Simulation summary

With PET-OMat-S (machine-learned potential), we obtain for Bi1 O6 Ru1 V2 [R3, rhombohedral] (remark: not the ground state; without LO-TO splitting) a top zone-centre optical mode of 606 cm^-1.
With PET-OMat-S (machine-learned potential), we obtain for an ultrathin sheet of Ge1 Se6 Sn2 (biaxially strained in plane by +6%) a lowest zone-centre optic mode frequency (negative when imaginary) of 56.13 cm^-1.
Calculations on a sheet of Mo2SSe3 (+0.75% biaxial strain in its plane) with CHGNet 0.3.0 (machine-learned potential) yield a strain energy per atom of 1.507 meV per atom and an average in-plane stress σ_2D (+ tensile, − compressive) of 1.004 N/m.
With PBEsol+D3(BJ), we obtain for Hg1 Se2 Zn1 [P3m1, trigonal] (remark: doubtful: it includes the strain energy of another functional's geometry) a formation energy of -0.31 eV per atom.
Calculations on Ruddlesden–Popper Sr₃Ti₂O₇ [I4/mmm, tetragonal] with MACE-MPA-0 (machine-learned potential) yield a cell volume per atom of 13.3 Å³/atom. In experiments on it, the volume is 12.92 Å³/atom (diffraction).
Calculations on Cr1 Cs1 Li1 O4 [F4̄3m, cubic] with r²SCAN yield a cell volume per atom of 19.1 Å³/atom.
With PET-OMat-S (machine-learned potential), we obtain for Ta2CSi [R-3m] a second-order elastic constant C44 of 17.01 GPa, a Poisson's ratio (Voigt–Reuss–Hill average) of 0.423, a longitudinal sound speed in the polycrystalline material of 4.493 km s⁻¹, an isotropic aggregate V_S of 1.637 km s⁻¹ and a Debye temperature Θ_D from the average sound velocity of 229.3 K.
With PBEsol, we obtain for Ni [Fm3̄m, cubic] a cell volume per atom of 10.4 Å³/atom. In the lab, Ni (Fm-3m) shows a volume of 10.94 Å³/atom (293 K, diffraction).
Calculations on Si6Ge5Sn [P3m1] with MACE-MPA-0 (machine-learned potential) yield a VRH shear modulus G of 39.21 GPa, a modulus of elasticity (Hill average) of 100.1 GPa, a second-order elastic constant C11 of 130.7 GPa, a second-order elastic constant C12 of 45.96 GPa, a second-order elastic constant C13 of 41.92 GPa and a second-order elastic constant C33 of 151.3 GPa.
Calculations on Ni1 O14 Sr5 V4 [P1, triclinic] with r²SCAN yield a magnetization M of 0.25 μB/atom.
With PBEsol, we obtain for As4 Ga5 P1 [R3m, rhombohedral] a formation energy of -0.33 eV per atom.
With rev-vdW-DF2, we obtain for orthorhombic PdS₂ (biaxially strained by -1.5% in the (001) plane, cell otherwise fixed) (remark: doubtful) a D(E) averaged from about 0.4 eV below to about 0.4 eV above E_F of 0.144 states/eV per atom.
Calculations on Ge5 N8 Si1 [Pm, monoclinic] ((001) in-plane biaxial strain of +1.6%) with PBE yield a theoretical direct band gap of 1.975 eV.
With r²SCAN, we obtain for a sheet of ZrSn3S8 a conduction band minimum below the vacuum level of 5.84 eV.
Calculations on Re [Fm-3m] with PW91+SOC yield a theoretical energy gap of 0.00 eV. Experiment gives Re (phase not stated) a band gap of 0 eV (a metal, no gap).
Calculations on Li2 Nb1 O6 Ta1 [R3, rhombohedral] (at 4 gigapascals) with LDA yield a theoretical energy gap of 3.55 eV.
Calculations on C5 Si3 Ta3 [Cm, monoclinic] ((001) in-plane biaxial strain of +1%) with PBEsol yield a longest Si–neighbour distance in the first coordination sphere of 2.114 Å and a lattice strain perpendicular to the (001) planes of -0.504 %.
Calculations on Sn3STe2 [I4/mmm] with PET-MAD-S 1.6 (machine-learned potential) yield a cell volume per atom of 30.1 Å³/atom.
With PET-MAD-S 1.6 (machine-learned potential), we obtain for delta-WN (biaxially strained by +2% in the (0001) plane, cell otherwise fixed) a lowest zone-centre optic mode frequency (negative when imaginary) of 347.7 cm^-1.
Calculations on F4 Fe1 K1 Rb1 [P4/mmm, tetragonal] with PBE+U yield a cell parameter a of 4.270 Å and a length of lattice vector c of 13.46 Å.
Calculations on Ge4 S1 Se3 [Pm, monoclinic] (uniaxially strained by +1% along [010]) with HSE06@PBE yield a theoretical direct band gap of 1.499 eV.
Calculations on Bi3 Li2 Na1 S6 [C2/m, monoclinic] ((010) in-plane biaxial strain of +3%) with r²SCAN yield a theoretical direct band gap of 1.884 eV.
With PBEsol, we obtain for Al1 Ta1 W1 [P6̄m2, hexagonal] (remark: doubtful: the cell is unstable against strain in DFT) a second-order elastic constant C11 of 361.4 GPa, a second-order elastic constant C12 of 176.1 GPa, a second-order elastic constant C13 of 52.31 GPa, a second-order elastic constant C33 of 446.0 GPa and a second-order elastic constant C44 of -62.38 GPa.
With r²SCAN, we obtain for hexagonal Pd₂Si ((0001) in-plane biaxial strain of -1%) a cell volume per atom of 14.0 Å³/atom. Experimentally, unstrained Pd2Si (P-62m) has a volume of 13.94 Å³/atom (diffraction).
Calculations on an ultrathin sheet of Cd1 H2 O2 (biaxially strained in plane by -1%) with HSE06@PBE yield an ionization potential of 5.64 eV.
Calculations on Ag1 Cu7 O4 [R3̄m, rhombohedral] with PBE yield a cell volume per atom of 13.8 Å³/atom.
With PBEsol, we obtain for CrTiCN [R3m] (+2% biaxial strain in the (0001) plane) (remark: not the ground state) a magnetization M of 0.46 μB/atom.
With WC, we obtain for GeSi9 [R3m] a formation energy of 0.01 eV per atom.
With AM05, we obtain for C5 Nb2 Ta3 [C2/m, monoclinic] ((010) in-plane biaxial strain of -2.4%) a theoretical energy gap of 0.00 eV.
Calculations on rutile ZnF₂ (uniaxially strained by -1.5% along [001]) with PBE yield a theoretical direct band gap of 3.562 eV. When unstrained ZnF2 (P42/mnm) is measured, the band gap is 7.0 eV.
Calculations on Al1 As1 In4 P4 [Imm2, orthorhombic] with MACE-MPA-0 (machine-learned potential) yield a VRH shear modulus G of 29.52 GPa, a modulus of elasticity (Hill average) of 77.65 GPa, a Poisson's ratio (Voigt–Reuss–Hill average) of 0.316, a Vickers hardness (empirical model) of 4.457 GPa, a longitudinal sound speed in the polycrystalline material of 4.990 km s⁻¹ and an isotropic aggregate V_S of 2.591 km s⁻¹.
Calculations on Mo1 O6 Pb2 Ti1 [Fm3̄m, cubic] with r²SCAN (remark: doubtful) yield a magnetization M of 0.20 μB/atom.